Calculations on Ru4CuPt3Al8 [I4/mmm] with r2SCAN yield a volume of 13.5 Å³/atom. With B1WC, we obtain for NiPbH6 [R-3m] a volume of 8.7 Å³/atom. With rVV10, we obtain for Ne [Fm-3m] (remark: doubtful: two programs disagree under rVV10) a volume of 18.5 Å³/atom. Calculations on SiSe2 [Ibam] ([100] axis strained uniaxially by -0.75%) with rev-vdW-DF2 (remark: doubtful: it relaxed to a cell whose proportions differ from the given one's by over 8%) yield a volume of 27.6 Å³/atom. Measurements on unstrained SiSe2 (Ibam) find a volume of 28.28 Å³/atom (diffraction). With PET-MAD-S 1.6 (machine-learned potential), we obtain for V2CSb [P6_3/mmc] (biaxially strained by +4.5% in the (0001) plane) a volume of 14.2 Å³/atom. With MS1, we obtain for AuSbAs [P2_13] (at 1 gigapascals) a volume of 22.0 Å³/atom. With PBEsol, we obtain for AlB2 [P6/mmm] ([1-100] axis strained uniaxially by +2%) a volume of 8.6 Å³/atom. With r2SCAN, we obtain for ZrSi2O6 [C222] (at 5 gigapascals) a volume of 16.3 Å³/atom. With r2SCAN, we obtain for ordered Mg0.5Cd0.25Zn0.25S [Cm] a volume of 22.4 Å³/atom. Calculations on lithium niobate-type ZnGeO3 (biaxially strained by -0.8% in the (11-20) plane) with LDA yield a volume of 9.4 Å³/atom. With PET-OMat-S (machine-learned potential), we obtain for Ba4Sr3MgGe4 [Pm] a volume of 35.1 Å³/atom. Calculations on Ag3GeF7 [R3m] (+3% uniaxial strain along [11-20]) with SevenNet-l3i5 (machine-learned potential) yield a volume of 14.0 Å³/atom. Calculations on Co3Pd5 [P4/mmm] with PBEsol yield a volume of 13.2 Å³/atom. With PBEsol, we obtain for PtIn4 [Im-3m] a volume of 24.7 Å³/atom. With r2SCAN+D3(BJ)-ATM+SOC, we obtain for Y2TiCu6 [P6/mmm] a volume of 16.2 Å³/atom. Calculations on Rb2Sn2O3 [R-3m] with optB88-vdW yield a volume of 24.1 Å³/atom. Measurements on it find a volume of 23.07 Å³/atom (diffraction). Calculations on Ga6N4PAs [P3m1] with r2SCAN yield a volume of 14.4 Å³/atom. With r2SCAN, we obtain for Ba2CaTaSe6 [C2/m] a volume of 29.2 Å³/atom. With HSE06, we obtain for BaFeSO6 [P312] a volume of 12.4 Å³/atom. With PBEsol, we obtain for HfCuPb [Pnma] a volume of 18.9 Å³/atom. Calculations on fluorite-type PtAl2 with HSE12s yield a volume of 17.0 Å³/atom. When it is measured, the volume is 17.20 Å³/atom (diffraction). With LDA, we obtain for ordered Cd0.5Hg0.5S0.75Se0.25 [Pm] (biaxially strained by -0.75% in the (010) plane) a volume of 24.4 Å³/atom. Calculations on GdScGa [I4/mmm] with PET-OMat-S (machine-learned potential) yield a volume of 24.6 Å³/atom. Calculations on rock-salt PbTe [Fm-3m] with LDA yield a volume of 32.3 Å³/atom. Experimentally, PbTe (Fm-3m) has a volume of 33.90 Å³/atom (diffraction). With PET-OMat-S (machine-learned potential), we obtain for L10 VPt a volume of 14.3 Å³/atom. As measured, it has a volume of 14.08 Å³/atom (diffraction). Calculations on BiAs7Te12 [Pm] with rVV10 (remark: doubtful: it relaxed to a cell whose proportions differ from the given one's by over 8%) yield a volume of 32.3 Å³/atom. With PBEsol, we obtain for hexagonal LiO a volume of 8.0 Å³/atom. In the lab, LiO (P63/mmc) shows a volume of 8.47 Å³/atom (diffraction). With PBEsol, we obtain for Ni8Zn [I4/mmm] (-1% uniaxial strain along [110]) a volume of 10.6 Å³/atom. Calculations on CoAlGe [P4/nmm] with MACE-MPA-0 (machine-learned potential) yield a volume of 14.2 Å³/atom. Calculations on ilmenite CdTiO3 [R-3] (at 2 gigapascals) with PBEsol yield a volume of 11.6 Å³/atom. In experiments on CdTiO3 (R-3) at ambient pressure, the volume is 11.85 Å³/atom (diffraction). Calculations on MoMn2Al5 [I4/mmm] with PBEsol yield a volume of 13.8 Å³/atom. With PBEsol, we obtain for rhombohedral Lu6MoO12 a volume of 12.6 Å³/atom.